MnAlGe (P4/nmm): calculated and measured properties

Volume. Calculations give 13.29 Å³/atom with PBE. Experiment gives 15.15 Å³/atom (diffraction).